TiZrZn2N4 (Pm) / the Bethe-Salpeter equation (on r2SCAN's bands) / binding energy of the lowest singlet exciton by the Bethe-Salpeter equation 0.106 eV / height of the first bright exciton above the lowest singlet 100 meV / separation of the lowest singlet from the first that isn't dark 0.000 meV / height of the lowest singlet exciton above the lowest triplet 6.2 meV
Al4Zr2C5 (R-3m) / r2SCAN / volume 12.0 Å³/atom [experimental value: Al4Zr2C5 (R3m): volume = 11.86 Å³/atom (diffraction)]
10 µm of 3C-AlGaN2, doped to 1e16 cm⁻³ / Golden-rule ionisation rates on PBE orbitals with energies corrected to HSE06 / holes' ionisation threshold 5.27 eV
CaCu2Si (P63/mmc) / r2SCAN / density 4.57 g/cm³ / energy above competing phases -2 meV/atom / cohesive energy 3.98 eV/atom / states at Fermi level 0.30 per eV per atom
V2Mo2O11 (P-1) / HSE06 / calculated band gap 2.50 eV
ScLiC (P4/nmm) / r2SCAN / formation energy -0.23 eV/atom
Ge dopant in Al15Ga33N48 under an applied strain of +2% / HSE (32% exact exchange) / energy over the unstrained binaries 12 meV per cation
Zn2TeSe (R3m) / r2SCAN+rVV10 / volume 25.2 Å³/atom
Sn3SrS4 (R3) / r2SCAN / formation energy -0.97 eV/atom
Cu2MgY2 (P4/mbm), H_i defect / r2SCAN / binding energy of one added H atom 0.71 eV / volume that one added H atom takes up 1.9 Å³ / change of the cell's net moment with one H atom added -1 μB
BaTa2O11As2 (R-3m), neutral v_O defect / r2SCAN / change of the net moment by a vacancy 0.00 μB
PtBa2 (Fm-3m), (1 1 1) slab / r2SCAN+rVV10 / work function 2.43 eV
TiMoO10P2 (P4/n) / r2SCAN / calculated band gap 2.31 eV
full-Heusler VRu2Si, (1 1 1) slab / PBE / surface energy 2.32 J/m2
Re3LaB2 (P6/mmm) / PBE / density 13.75 g/cm³ / energy above competing phases 212 meV/atom / cohesive energy 6.77 eV/atom / states at Fermi level 0.85 per eV per atom
Pd6Ge2P (P-62m), (11-21) surface / RPBE (remark: on the PdP side of (11−21), nearest to Pd) / energy of CH4's fragments side by side in RPBE 1.21 eV
RhLaH (Cmcm) / r2SCAN+rVV10 / density 8.21 g/cm³ / cohesive energy 4.83 eV/atom / states at Fermi level 0.32 per eV per atom
In2Rb4O3 (C2/m), (0 0 1) slab / HSE06, with the vacuum from r2SCAN+rVV10 / ionisation energy by HSE06 2.60 eV / electron affinity by HSE06 1.48 eV
Ru2ThSi2 (I4/mmm) / r2SCAN / formation energy -0.99 eV/atom
InYF6 (R-3) / HSE06 / calculated least direct gap 8.28 eV
SiB2O5 (C2) / r2SCAN / calculated least direct gap 6.68 eV
SrGeF6 (R-3m) / r2SCAN, with faces that a learned potential relaxed and DFT didn't / formation energy of a 5 nm particle, from slabs that a learned potential relaxed and DFT didn't -3.290 eV per atom
hexagonal K2GeF6 (P63mc) / r2SCAN+U ΔSCF, scaled to measurement / estimated energy of Eu²⁺'s lowest 4f-5d absorption 3.83 eV
PbBrCl3 (I4mm) / rev-vdW-DF2 / formation energy -0.57 eV/atom